monoclinic Sc₂KCsTe₄ (C2/m) by PET-OMat-S (machine-learned potential) -> volume 35.0 Å³/atom
BeZn3Se2S2 (Cmm2) by AM05+U -> volume 18.9 Å³/atom
hexagonal Bi₂In₆Ni (P-62m) by PET-OMat-S (machine-learned potential) -> volume 26.7 Å³/atom
tetragonal HfBi₂Cu₂O₄Se₂ (I4/mmm) by PBEsol -> volume 15.0 Å³/atom
tetragonal VNb₄Ta₃Zr₄N₄ (I4mm) by SevenNet-l3i5 (machine-learned potential) -> volume 15.4 Å³/atom
cubic Sr₂SiGeS₆ (Fm-3m) by LDA -> volume 20.6 Å³/atom
cabriite (SnCuPd₂) by HSE06 -> volume 15.5 Å³/atom
cubic AlPdIrZr (F-43m) by PBEsol -> volume 15.9 Å³/atom
PbSbO2Cl (Cmcm) by PBEsol -> volume 18.4 Å³/atom; vs measured: volume = 18.69 Å³/atom (diffraction)
Rb2H2Te (C2/c) by HSE06 -> volume 31.5 Å³/atom
monoclinic Al₄Ni₂PtIr (C2/m) by r2SCAN -> volume 13.0 Å³/atom
orthorhombic Pt₃Ni₂Pd₄ (Fmm2) by HSE06 (remark: doubtful) -> volume 14.4 Å³/atom